First-principles data

* tetragonal barium tungstate: r²SCAN+D3 E<sub>form</sub> -2.89 eV atom⁻¹; vs measured: formation enthalpy = -2.942 eV/atom (298 K)
* defect chalcopyrite HgIn<sub>2</sub>Te<sub>4</sub>: rev-vdW-DF2 cell length a 6.302 Å, unit-cell edge length c 12.529 Å; vs measured: a = 6.186, c = 12.37 Å (defect chalcopyrite (uncertain), 298 K)
* hexavanadium tridecaoxide (V<sub>6</sub>O<sub>13</sub>) (space group C2/m): r²SCAN+D4 volume 11.3 A^3/atom; vs measured: volume = 11.49 Å³/atom (diffraction)
* olivine-type Mg<sub>2</sub>GeSe<sub>4</sub>: HSE06 hybrid DFT theoretical minimum direct band gap 2.60 eV; vs measured: band gap = 2.02 eV (orthorhombic, single crystal)
* ZrAu<sub>2</sub> (space group I4/mmm): vdW-DF2 spin contribution to the Zr magnetic moment 0.15 Bohr magnetons
* antifluorite lithium sulfide (space group Fm-3m): revPBE theoretical minimum direct band gap 4.20 eV
* crednerite (CuMnO<sub>2</sub>): r2SCAN meta-GGA atomization energy per atom 4.71 eV atom⁻¹
* rhombohedral cesium germanium bromide: AM05 volume 36.5 A^3/atom
* cristobalite-like boron phosphate: HSE06 hybrid DFT volume 10.7 A^3/atom; vs measured: volume = 10.38 Å³/atom (diffraction)
* Ba<sub>2</sub>BiFeS<sub>5</sub> (space group Pnma): PBE+D3 volume 25.5 A^3/atom; vs measured: volume = 26.52 Å³/atom (293 K, diffraction)
* rhombohedral bismuth ferrite (space group R3c): LAK G<sub>iso</sub> 30.0 GPa, E (polycrystalline average) 81.1 GPa, aggregate Poisson's ratio 0.351, C11 204 GPa, C12 92.7 GPa, C13 28.9 GPa; vs measured: C11 = 215 GPa (by acoustic pump-probe spectroscopy, on a single crystal)
* chalcopyrite ZnGeP2 (space group I-42d): r²SCAN+D3 G<sub>iso</sub> 56.3 GPa, E (polycrystalline average) 139 GPa, aggregate Poisson's ratio 0.236, C11 139 GPa, C12 60.6 GPa, C13 62.6 GPa
* apatite calcium fluoride phosphate: optB86b-vdW cell length a 9.368 Å, unit-cell edge length c 6.867 Å; vs measured: a = 9.368, c = 6.884 Å (hexagonal)
* zircon dysprosium vanadate: r2SCAN meta-GGA bulk modulus B 144 GPa; vs measured: bulk modulus = 140 GPa (from the elastic constants)
* Ca<sub>10</sub>Ge<sub>16</sub>B<sub>6</sub>O<sub>51</sub> (space group Pba2): B3LYP volume 11.7 A^3/atom
* cadmium chloride (CdCl<sub>2</sub>) (space group R-3m), r2SCAN+rVV10 optimized structure: G0W0 from r²SCAN theoretical VBM–CBM gap 5.99 eV; vs measured: band gap = 6.4 eV (single crystal, near-normal-incidence reflectance)